Task: estimate the r2SCAN meta-GGA result for B2 PdCu (Pm-3m) (+2.4% biaxial strain in the (001) plane).
Answer: lowest optical phonon at the zone centre (negative if imaginary) 197.2 cm⁻¹, resistivity from phonons at 300 K (in the basal plane) 4.115 μΩ cm, resistivity from phonons at 300 K (along c) 3.630 μΩ cm, electron-phonon coupling constant λ 0.102 and electrons' mean free path at 300 K 34.61 nm
Experimentally, unstrained PdCu (Pm-3m) has a resistivity of 5.48 μΩ cm (polycrystal, 295 K, resistometry).

Task: estimate the DFT (PBEsol) result for LaZn (Pm-3m) (-1% biaxial strain parallel to (110)).
Answer: lowest optical phonon at the zone centre (negative if imaginary) 120.0 cm⁻¹